{"formula": "hexagonal RuB (ruthenium monoboride)", "sg": "#187", "xc": "optB88-vdW", "lowest ω_opt(Γ) (< 0 if imaginary) [cm^-1]": 508.9}
{"formula": "Sc2HfIr2", "sg": "P-3m1", "xc": "DFT-PBEsol", "bulk modulus K [GPa]": 145}
{"formula": "tetragonal Lu₃Zn₂Ga", "sg": "#123", "xc": "PET-OMat-S (machine-learned potential)", "bulk modulus K [GPa]": 65}
{"formula": "rhombohedral GeHgSe₂", "sg": "#160", "case": "in the unit cell of SnHgSe₂", "xc": "rVV10", "calculated band gap [eV]": 0.33}
{"formula": "monoclinic Ba₄Au₂AsP", "sg": "#10", "xc": "HISS", "remark": "doubtful", "electron effective mass [m_e]": 0.33}
{"formula": "monoclinic InSnBi", "sg": "#8", "xc": "DFT (r2SCAN)", "cell volume per atom [Å³ per atom]": 28.5}
{"formula": "monoclinic CaBiF₅", "sg": "#15", "xc": "DFT (r2SCAN)", "cell volume per atom [Å³ per atom]": 13.4}
{"formula": "half-Heusler MnCoTe", "case": "[111] axis strained uniaxially by +1.5%", "xc": "hybrid DFT (HSE06)", "total magnetic moment per atom [μ_B/atom]": 1.33}
{"formula": "tetragonal SrLa₂ZnO₅", "sg": "#140", "xc": "r²SCAN+D3(BJ)-ATM", "hole eff. mass (directional harmonic avg.) [m_e]": 1.068, "highest zone-center phonon frequency of the computed cell [cm^-1]": 651.2}
{"formula": "triclinic Sr₄Zr₃PbO₁₂", "sg": "#2", "xc": "DFT-PBEsol", "electron effective mass [m_e]": 0.50}
{"formula": "Al2BP3", "sg": "Imm2", "xc": "DFT (LDA)", "cell volume per atom [Å³ per atom]": 16.9}
{"formula": "tetragonal TiNbCoSi₂", "sg": "#119", "case": "at a pressure of 7.5 GPa", "xc": "PBEsol+DMFT", "maximum PM-phase persistent d-shell moment [μB]": 0.615, "maximum instantaneous local moment of a d shell [μB]": 1.731, "quasiparticle mass enhancement": 1.548}
{"formula": "monoclinic AgCuGa₂S₂Te₂", "sg": "#5", "case": "in the unit cell of AgCuIn₂S₂Te₂", "xc": "PET-OMAD-S+D3(BJ) (machine-learned potential)", "lowest ω_opt(Γ) (< 0 if imaginary) [cm^-1]": 41.54}
{"formula": "monoclinic SrMoO₄ (strontium molybdate)", "sg": "#11", "xc": "PBE0", "cell volume per atom [Å³ per atom]": 15.6, "experiment": "SrMoO4 (I41/a): volume = 14.55 Å³/atom (diffraction)"}
{"formula": "rhombohedral YZnPO", "sg": "#166", "case": "shear strain of +2.25% between the [11̄00] and [112̄0] directions", "xc": "optB88-vdW", "calculated smallest direct gap [eV]": 1.277}
{"formula": "orthorhombic Mg₂ZnS₂Se", "sg": "#36", "xc": "PET-OMAD-S+D3(BJ) (machine-learned potential)", "heat of formation [eV per atom]": -1.18}
{"formula": "hexagonal BaIn₂O₄", "sg": "#182", "xc": "DFT (r2SCAN)", "heat of formation [eV per atom]": -1.95}
{"formula": "orthorhombic La₂LiCuZn₄", "sg": "#38", "xc": "vdW-DF2", "heat of formation [eV per atom]": -0.33}
{"formula": "TiGaTa2C4", "sg": "P2/m", "xc": "DFT-PBEsol", "Debye temperature from elastic constants [K]": 586.5}
{"formula": "tetragonal CaNbNO₂", "sg": "#99", "xc": "hybrid DFT (HSE06)", "calculated band gap [eV]": 3.35, "experiment": "CaNbNO2 (alloy, Pnma): band gap = 2.0 eV"}
{"formula": "Pb3HgTe4", "sg": "R3m", "xc": "DFT (LDA)", "remark": "doubtful: it includes the strain energy of another functional's geometry", "heat of formation [eV per atom]": -0.05}
{"formula": "triclinic Hg₆S₂TeSe₃", "sg": "#1", "xc": "DFT-PBEsol", "cell volume per atom [Å³ per atom]": 28.5}
{"formula": "trigonal GaAl₃N₄", "sg": "#156", "xc": "MGGAC", "calculated smallest direct gap [eV]": 4.312, "experiment": "Al0.75Ga0.25N (alloy, wurtzite, P63mc): band gap = 5.25 eV (film, 300 K, deep-UV photoluminescence)"}
{"formula": "tetragonal CuAl₃P₂S₂", "sg": "#115", "xc": "DFT-PBEsol", "c13 [GPa]": 70.14, "c33 [GPa]": 119.9, "c44 [GPa]": 50.49, "Poisson's ratio ν_H in the Hill approximation": 0.306, "polycrystalline longitudinal sound velocity [km/s]": 6.952, "aggregate shear-wave velocity V_S [km/s]": 3.674}